{"compound": "Cu2MgSiTe4", "space_group": "I-42m, tetragonal", "method": "r2SCAN+rVV10", "calculated bandgap [eV]": 1.02}
{"compound": "CoNbO4", "space_group": "P2/c, monoclinic", "method": "r2SCAN", "magnetic moment per atom [μB per atom]": 0.00}
{"compound": "RbCu2Ga3O6", "space_group": "R-3m, rhombohedral", "method": "HSE06", "calculated E_g (direct) [eV]": 3.36}
{"compound": "HgBe3I6", "space_group": "R-3", "method": "r2SCAN+rVV10", "shear elastic modulus [GPa]": 10, "Young's modulus [GPa]": 25}
{"compound": "chalcopyrite silver gallium selenide(110) surface", "space_group": "I-42d, tetragonal", "method": "r2SCAN+rVV10", "IP [eV]": 5.94}
{"compound": "Ni6ScO8", "space_group": "Fm-3m", "method": "r2SCAN", "mass density [g/cm3]": 5.03, "atomization energy per atom [eV/atom]": 5.15, "N(E_F) [per eV per atom]": 0.509}
{"compound": "InAlS2", "space_group": "C2/c, monoclinic", "method": "HSE06", "calculated bandgap [eV]": 2.27}
{"compound": "Mn13Ge2I24", "space_group": "P-1, triclinic", "method": "r2SCAN+U+rVV10", "remark": "the magnetic order is undecided", "largest site-resolved magnetic moment [μ_B]": 4.62, "magnetic polarization J [T]": 0.20, "magnetic energy difference ΔE = E_other − E_FM (lowest-energy other order) [meV per magnetic atom]": -1}
{"compound": "Ac4O5Te", "space_group": "P-3m1, trigonal", "method": "r2SCAN", "magnetic moment per atom [μB per atom]": 0.00}
{"compound": "ZnB12N2", "space_group": "R-3m, rhombohedral", "method": "r2SCAN", "formation energy [eV/atom]": -0.31}
{"compound": "NiTc2O8", "space_group": "P213, cubic", "method": "r2SCAN+U", "cell volume per atom [Å^3/atom]": 16.0}
{"compound": "Zr5Bi3", "space_group": "P63/mcm", "system": "face: (0 0 1)", "method": "a learned potential, on slabs that it relaxed and DFT didn't", "weighted surface energy ⟨γ⟩ from the Wulff construction (slabs optimised with an ML potential, not with DFT) [J/m²]": 1.21, "Wulff area fraction of the main facet family from slabs relaxed with a machine-learning potential but not with DFT [%]": 28, "equilibrium morphology flatness from MLFF-optimised slabs without DFT re-optimisation": 1.09, "elongation of the Wulff construction from slabs optimized with a machine learning interatomic potential but not with DFT": 1, "ECS sphericity from MLFF-relaxed slabs without DFT relaxation": 0.97, "relative area of the {001} form in the equilibrium morphology (slabs optimised with a machine-learning force field, not by DFT) [%]": 1}
{"compound": "Na3W7N12", "space_group": "P-31m, trigonal", "system": "V_N^× defect", "method": "r2SCAN", "change in total supercell magnetisation on introducing a vacancy [μ_B]": 0.00}
{"compound": "CsMg4Al8P3Te12", "space_group": "I-4, tetragonal", "method": "r2SCAN", "mass density [g/cm3]": 4.00, "E_hull (compound itself excluded from the hull) [meV/atom]": 49, "atomization energy per atom [eV/atom]": 3.40}
{"compound": "zircon-type tantalum borate", "method": "PBE0", "bandgap calculated with the PBE0 hybrid functional [eV]": 6.03}
{"compound": "Ba2MgMoO6", "space_group": "Fm-3m", "method": "HSE06", "bulk modulus K at the HSE06 level [GPa]": 133, "shear modulus (HSE06) [GPa]": 80, "Young's modulus E from the HSE06 hybrid functional [GPa]": 200}
{"compound": "Ga3AlO6", "space_group": "P21/m, monoclinic", "method": "r2SCAN", "mass density [g/cm3]": 5.37, "E_hull (compound itself excluded from the hull) [meV/atom]": 17, "atomization energy per atom [eV/atom]": 5.29}
{"compound": "VNi", "space_group": "P4/mmm", "method": "OFR2", "formation energy [eV/atom]": -0.21}
{"compound": "LuSiO(0001) surface", "space_group": "R-3m, rhombohedral", "method": "RPBE", "RPBE-calculated nitrogen adsorption energy ΔE_N* [eV]": 3.30}
{"compound": "Nb4C2N(100) surface", "space_group": "I4/mmm, tetragonal", "method": "the study of adsorption in HSE06 (starting from r2SCAN's structures)", "energy of nitrogen adsorption with the Heyd–Scuseria–Ernzerhof (HSE06) functional [eV]": -2.79}
{"compound": "Ga2AlS4", "space_group": "P-3m1", "method": "r2SCAN+rVV10", "shear elastic modulus [GPa]": 23, "Young's modulus [GPa]": 58}
{"compound": "DyGaO3", "space_group": "Ia-3", "method": "r2SCAN", "formation energy [eV/atom]": -3.03}
{"compound": "MgNi8Zn11Ge4", "space_group": "Imm2, orthorhombic", "method": "r2SCAN+rVV10", "formation energy [eV/atom]": -0.23}
{"compound": "Ba2Sc2(B2O5)(BO3)2", "space_group": "C2/c, monoclinic", "method": "HSE06", "calculated E_g (direct) [eV]": 5.32}
{"compound": "ZnV2O4", "space_group": "I41/a, tetragonal", "method": "r2SCAN+U", "formation energy [eV/atom]": -2.34}
{"compound": "InTaO2", "space_group": "P63/mmc, hexagonal", "method": "r2SCAN+rVV10", "remark": "with most of the surface rearranged", "area-weighted mean surface energy from the Wulff construction [J/m²]": 1.10, "relative area of the most exposed facet family in the Wulff construction [%]": 36, "flatness of the crystal's equilibrium form": 1.57, "elongation of the crystal's equilibrium form": 1, "equilibrium morphology sphericity": 0.92, "ΔE_f (5 nm particle) [eV/atom]": -1.959}
{"compound": "CsPt3O6(001) surface", "space_group": "Cmcm, orthorhombic", "method": "r2SCAN", "remark": "may be polar", "E_surf [J/m²]": 0.47}
{"compound": "β-titanium tribromide", "method": "r2SCAN+rVV10", "formation energy [eV/atom]": -1.44, "observed": "TiBr3 (phase not stated): formation enthalpy = -548.5 kJ/mol (298 K)"}
{"compound": "tetragonal zircon bismuth vanadate", "method": "the study of doping limits (r2SCAN, against HSE06's band edges)", "n-type Fermi-level pinning position below the conduction band edge [eV]": 0.29}
{"compound": "Li2BaMgTe3", "space_group": "C2/m, monoclinic", "system": "Sb_Te defect", "method": "r2SCAN, against HSE06's band edges", "donor depth below E_c [eV]": 2.01, "dopant acceptor ionization energy E_A − E_V [eV]": 1.43, "ionisation energy of the defect's deepest level with respect to the closer band edge [eV]": 1.43}
{"compound": "ScInSe3", "space_group": "R3m, rhombohedral", "method": "HSE06", "calculated E_g (direct) [eV]": 2.67}
{"compound": "PdTe2 (palladium ditelluride)", "space_group": "Pnnm, orthorhombic", "method": "r2SCAN", "cell volume per atom [Å^3/atom]": 25.9, "observed": "PdTe2 (P-3m1): volume = 23.90 Å³/atom (113 K, diffraction)"}